First-principles data

β-magnesium arsenide (P-3m1, trigonal) | HSE06@PBE | theoretical band gap: 1.5 eV; vs measured: Mg3As2 (cubic, Ia-3): band gap 2.6 eV
tungsten disulfide, sheet | rev-vdW-DF2 | theoretical band gap: 1.9 eV
fcc scandium | LDA (VWN) | theoretical band gap: 0.0 eV; vs measured: Sc (P63/mmc): band gap 0 eV (a metal, no gap)
Bi2Te2S, sheet, two layers, parallel, Te over S | DFT-LDA | theoretical band gap: 0.6 eV
trigonal ordered MoSe1.5Te0.5 (P3m1, trigonal) | HSE06@PBE | theoretical band gap: 1.0 eV; vs measured: MoSe1.5Te0.5 (alloy, P63/mmc): optical gap 1.42 eV (1 layer, photoluminescence peak)
rhombohedral Zn3S2Se (R3, rhombohedral) | PBE0@PBE | theoretical band gap: 3.7 eV
antifluorite sodium oxide | DFT (PBE) | theoretical band gap: 2.0 eV
ZrClF (P63/mmc) | DFT-LDA | theoretical band gap: 0.0 eV